Calculated properties

[r2SCAN0] RbCl2F (space group Cm, monoclinic), Br on the F site (Br_F), 1 out of 9: theoretical max. energy gap near EF = 4.836 eV, theoretical energy gap between occupied and unoccupied states = 4.836 eV
[LC-ωPBE] Zn5HgS3Te3 (space group P3m1, trigonal), neutral Zn-on-Te antisite (Zn_Te) (site 2 of 3), 36-atom host supercell (remark: doubtful: a hybrid seldom loses a moment, so this one has probably kept a false state from its start): theoretical max. energy gap near EF = 4.311 eV, theoretical energy gap between occupied and unoccupied states = 4.311 eV, total spin magnetic moment of the cell = 0.000 μB, largest local magnetic moment (spin contribution) = 0.000 μB
[r2SCANh] AlB3P4 (space group R3m, rhombohedral) (remark: doubtful): theoretical max. energy gap near EF = 0.641 eV, theoretical energy gap between occupied and unoccupied states = 0.641 eV
[SCAN+rVV10] scheelite-type VScO4 (space group I41/a, tetragonal), Ni on the vanadium site (Ni_V), 1 out of 4: theoretical max. energy gap near EF = 0.721 eV, theoretical energy gap between occupied and unoccupied states = 0.285 eV; vs observed: undoped VScO4 (I41/amd): optical gap 3.49 eV (77 K, lowest band of the luminescence excitation spectrum)
[LDA] cadmium zinc telluride (CdZnTe2) (space group P3m1, trigonal), neutral Te-on-Zn antisite (Te_Zn), 36-atom host supercell: theoretical max. energy gap near EF = 0.417 eV, theoretical energy gap between occupied and unoccupied states = 0.417 eV
[PBEsol] CuC4N2H4Cl2, two-dimensional (2D) nanosheet: theoretical max. energy gap near EF = 0.498 eV, theoretical energy gap between occupied and unoccupied states = 0.498 eV
[HSE06] In8SeS7 (space group Pm, monoclinic), O on the S site (O_S) (site 4 of 7), 1 out of 14: theoretical max. energy gap near EF = 2.178 eV, theoretical energy gap between occupied and unoccupied states = 2.178 eV
[HSE06] Al7GaP7As (space group Cm, monoclinic): theoretical max. energy gap near EF = 2.166 eV, theoretical energy gap between occupied and unoccupied states = 2.166 eV